Within PET-OMAD-S (machine-learned potential), the (1 1 0) surface plane of cubic LiAg<sub>2</sub>Cd in Fm-3m (film 6.9 angstroms in thickness) is found to have a γ<sub>surf</sub> of 0.84 J/m2.
MgAuGa in P31m was studied in RPBE, where its density of electronic states g(E) within roughly 0.4 eV on either side of the Fermi level equals 0.297 states/eV per atom.
Within LDA, cubic MnFe<sub>3</sub> in Pm-3m (remark: doubtful) is found to have a longitudinal wave speed c<sub>L</sub> in a polycrystal of 7.840 km s⁻¹, a polycrystalline transverse sound velocity of 4.361 km s⁻¹ and a θ<sub>D</sub> from elastic constants of 677.4 K.
Within SevenNet-0 (machine-learned potential), LiO4Cl in Cmcm is found to have a volume of 12.7 A^3/atom. In the lab, LiO4Cl (Pnma) shows a volume of 11.91 Å³/atom (173 K, diffraction).